First-principles data

KSi [I41/acd]
functional: r2SCAN+rVV10
mean atomic volume: 29.4 Å³/atom
expt.: KSi (P-43n): volume 31.40 Å³/atom (293 K, diffraction)

Al2SrTe4 [I422]
functional: r2SCAN meta-GGA
B_0: 27 GPa

V2CuO6 [P21/c]
functional: HSE06 hybrid DFT
formation energy: -2.02 eV atom⁻¹

Ti2(OH)2C [R-3m]
functional: r2SCAN+D4
mean atomic volume: 8.5 Å³/atom